Computed values

Ta2O5 (Cmmm) was studied in r²SCAN, of the electrons alone, at long wavelengths, where its birefringence equals 0.357 and its refractive index equals 2.209. Experiment gives Ta2O5 (phase not stated) a refractive index of 2.28 (at 400 nm). Within r²SCAN+rVV10, ordered K0.5Na0.5CdP (Pmma) is found to have a volume of 25 Å³ per atom. NaLi2In (Fm-3m) was studied in a learned potential, at 300 K with vibrations, on a structure that the potential relaxed and DFT didn't, where its volume at 300 K with vibrations by a learned potential equals 21.98 Å³ per atom. Within isotropic Eliashberg theory in r²SCAN, L12 LuGa3 is found to have a superconducting temperature by isotropic Eliashberg theory in r2SCAN of 2.2 K. In experiments on it, the superconducting temperature is 2.2 K (give or take 0.25, by magnetisation, heat capacity and resistivity, on a single crystal). WOBr3 (P-1) was studied in r²SCAN+rVV10, where its energy above competing phases equals -15 meV/atom. Within DFT-r2SCAN, LuPtSi (I41md) is found to have a magnetic moment of 0.0 μB per atom. TlMg2TaO6 (R3) was studied in DD-r²SCANH with spin-orbit coupling, where its excess of the least direct gap over the band gap by DD-r2SCANH equals 0.00 eV. Cu3TeI (Pmm2) was studied in r²SCAN+rVV10, where its density equals 6.56 g/cm³, its energy above competing phases equals 191 meV/atom and its cohesive energy equals 3.20 eV/atom. Within an optimally tuned hybrid (PBE-based), CsSbAsF7 (P1) is found to have a tuned share of exact exchange at short range of 44.9 % and a spread of the Wannier function that it's tuned on of 6.82 Å². Within r²SCAN+rVV10, Hf2Pd (I4/mmm) is found to have a magnetic moment of 0.0 μB per atom. Within DFT-r2SCAN, RhH2 (P63mc) is found to have a density of 8.44 g/cm³, an energy above competing phases of 54 meV/atom, a cohesive energy of 3.34 eV/atom and a states at Fermi level of 0.25 per eV per atom. Within r²SCAN+rVV10, delafossite-type CuTaN2 is found to have a magnetic moment of 0.0 μB per atom. SrCaSi (P4/nmm) was studied in G0W0 with spin-orbit coupling, where its theoretical band gap equals 1.1 eV. Zr4RuAs (I422) was studied in r²SCAN+rVV10, where its density equals 7.68 g/cm³, its cohesive energy equals 6.31 eV/atom and its states at Fermi level equals 0.804 per eV per atom. Within DFT-r2SCAN, ScBeB4 (Cmmm) is found to have a density of 3.17 g/cm³, a cohesive energy of 5.95 eV/atom and a states at Fermi level of 0.12 per eV per atom. Within DFT-r2SCAN, Na11Te4F3 (Imm2) is found to have a magnetic moment of 0.0 μB per atom. Within vdW-DF3-opt2, t-ZrO2 is found to have a volume of 11 Å³ per atom. In the lab, ZrO2 (P42/nmc) shows a volume of 11.16 Å³/atom (diffraction). Within HSE06+D3, LiZrCl4 (P2/m) is found to have a magnetic moment of 0.0 μB per atom. LiBeSb (P63mc) was studied in an optimally tuned hybrid (PBE-based), where its tuned share of exact exchange at short range equals 24.6 % and its spread of the Wannier function that it's tuned on equals 4.02 Å². LiNbO2 (P63/mmc) was studied in DFT-HSE06, where its theoretical band gap equals 2.4 eV. Rb2GeS3 (C2/m) was studied in DFT-HSE06, where its theoretical band gap equals 3.3 eV. Within DFT-r2SCAN, niter (KNO3) is found to have a formation energy of -1.1 eV per atom. When it is measured, the formation enthalpy is -492.5 kJ/mol, or -1.021 eV/atom (298 K). Nb6AlSn (Pm-3) was studied in DFT-r2SCAN (remark: the magnetic order is undecided), where its largest atomic moment equals 0.11 μB, its magnetisation equals 0.11 T, its size of the spin polarisation at Fermi level equals 6 % and its lead of parallel spins over the best other order equals 0.7 meV per magnetic atom. Li2Pt2H3 (Pmmm) was studied in DFT-r2SCAN, where its resistivity at 300 K of a square wire 8 nm wide in r2SCAN equals 5.7 μΩ cm.